Calculated properties

Experimentally, undoped ZnO (zinc blende, F-43m) has a band gap of 3.27 eV. At the HSE12 level, the Se(O) defect in B3 ZnO (on 1 of 16 sublattice sites) shows a calculated maximum bandgap in the neighbourhood of the Fermi energy of 2.505 eV and a calculated HOMO-LUMO energy gap ΔEHL of 2.505 eV. At the r²SCAN50 level, PbCdSeTe in P1 shows a calculated maximum bandgap in the neighbourhood of the Fermi energy of 2.892 eV and a calculated HOMO-LUMO energy gap ΔEHL of 2.892 eV. As measured, BiFeO3 (R3c) has an ordered moment of 3.9 μB (for Fe, give or take 0.2, including the spin that spreads onto neighbouring oxygen, at 5 K, by inelastic neutron scattering, on a single crystal). According to HSE06, α-BiFeO3 has a calculated maximum bandgap in the neighbourhood of the Fermi energy of 3.507 eV, a calculated HOMO-LUMO energy gap ΔEHL of 3.507 eV and a maximum site-projected spin moment of 4.065 Bohr magnetons. At the HISS level, Mn2VPO7 in Cm shows a calculated maximum bandgap in the neighbourhood of the Fermi energy of 3.868 eV, a calculated HOMO-LUMO energy gap ΔEHL of 3.868 eV and a maximum site-projected spin moment of 4.417 Bohr magnetons. At the DD-r²SCANH level, the He(i)^0 defect in NaAlAsO4F in C2/c (32 atoms per supercell) shows a calculated maximum bandgap in the neighbourhood of the Fermi energy of 8.250 eV and a calculated HOMO-LUMO energy gap ΔEHL of 8.250 eV. At the DD-r²SCANH level, the Va(F)^0 defect in BSF in P21/m (24 atoms per supercell) (remark: doubtful) shows a calculated maximum bandgap in the neighbourhood of the Fermi energy of 3.696 eV. At the revPBE0 level, the Va(Cl)^0 defect in cubic perovskite CsMnCl3 (40 atoms per supercell) shows a calculated maximum bandgap in the neighbourhood of the Fermi energy of 4.031 eV, a total magnetic moment per cell of 1 Bohr magnetons and a maximum site-projected spin moment of 4.582 Bohr magnetons. At the HSE06 level, the As(S) defect (next to 4 Zn) in MgZn2S3 in I-4m2 (with 16.7% arsenic) shows a calculated maximum bandgap in the neighbourhood of the Fermi energy of 2.718 eV and a calculated HOMO-LUMO energy gap ΔEHL of 0.000 eV. At the HSE06 level, the Al(Ta) defect in M-type LuTaO4 in C2/c (on 1 of 4 sublattice sites) shows a calculated maximum bandgap in the neighbourhood of the Fermi energy of 3.678 eV, a calculated HOMO-LUMO energy gap ΔEHL of 1.808 eV, a total magnetic moment per cell of 2 Bohr magnetons and a maximum site-projected spin moment of 0.673 Bohr magnetons. At the PBEsol0 level, LiGeBiTe3 in P3m1 shows a calculated maximum bandgap in the neighbourhood of the Fermi energy of 1.778 eV and a calculated HOMO-LUMO energy gap ΔEHL of 1.778 eV. In the lab, CuSiO3 (dehydrated dioptase, R-3) shows a band gap of 3.52 eV (powder, 300 K, UV-VIS reflectance). According to HSE06, CuSiO3 in Pmma (remark: not the ground state; doubtful) has a calculated maximum bandgap in the neighbourhood of the Fermi energy of 3.809 eV. According to HSE06, Ca5P8 in C2/m has a calculated maximum bandgap in the neighbourhood of the Fermi energy of 1.874 eV and a calculated HOMO-LUMO energy gap ΔEHL of 1.874 eV.